First-principles data

According to GGA-PBEsol, monoclinic CrW5 in C2/m has an atomic volume of 15.0 A^3/atom.

According to GGA-PBEsol, MgLaInSiO6 in I-4 has an atomic volume of 10.5 A^3/atom.

According to GGA-PBEsol, monoclinic Cd2CuInSe4 in Cm has an atomic volume of 26.0 A^3/atom.

According to r2SCAN+rVV10, trigonal GaHf2Ni4Zn in P-3m1 has an atomic volume of 13.9 A^3/atom.

At the r2SCAN+D3(BJ)-ATM level, ZrAs in Fm-3m shows an atomic volume of 20.1 A^3/atom. As measured, ZrAs (P63/mmc) has a volume of 20.16 Å³/atom (diffraction).

At the GGA-PBEsol level, rhombohedral BiNSc3 in R-3m shows an atomic volume of 17.6 A^3/atom.

At the GGA-PBEsol level, orthorhombic AgInSrZn2 in Imm2 shows an atomic volume of 22.0 A^3/atom.

According to r²SCAN, monoclinic La5Pt2 in C2/c has an atomic volume of 31.5 A^3/atom.

According to rVV10, monoclinic Al5GaIn2S4Se3Te in Cm has an atomic volume of 25.8 A^3/atom.

At the GGA-PBEsol level, monoclinic Ag4Al3InSe8 in C2 shows an atomic volume of 24.8 A^3/atom.

According to PET-OMat-S (machine-learned potential), Mn4Rh4Co3IrSi4 in P-43m has an atomic volume of 12.7 A^3/atom.

At the PET-OMat-S (machine-learned potential) level, Ag2Cu7 in Immm shows an atomic volume of 13.2 A^3/atom.

According to GGA-PBEsol, tetragonal Rh4Sc4Y5 in I4/m has an atomic volume of 22.0 A^3/atom.

According to r²SCAN, cubic Ag2CaIn in Fm-3m has an atomic volume of 21.5 A^3/atom.

At the optB88-vdW level, orthorhombic BeLi2Si in Imm2 shows an atomic volume of 11.9 A^3/atom.

According to HSE, orthorhombic BaCaCoNNa in Imma has an atomic volume of 22.3 A^3/atom.

At the r²SCAN level, rhombohedral Hf3OTa in R-3m shows an atomic volume of 17.3 A^3/atom.

According to PET-MAD-S 1.6 (machine-learned potential), monoclinic BrC2KN2 in C2/m has an atomic volume of 24.6 A^3/atom.

According to r²SCAN, ScTi2N2 in Immm has an atomic volume of 12.4 A^3/atom.

At the optB88-vdW level, CaSn2S3 in I4/mmm shows an atomic volume of 25.0 A^3/atom.

At the r²SCAN level, orthorhombic CuTa2 in Fmmm shows an atomic volume of 16.0 A^3/atom.

At the GGA-PBEsol level, orthorhombic Au2CuLa in Cmcm shows an atomic volume of 20.7 A^3/atom.

According to BEEF-vdW, BaMgAl2 in C2/m has an atomic volume of 29.7 A^3/atom.

At the r²SCAN level, CdMgO2 in P1 shows an atomic volume of 13.9 A^3/atom.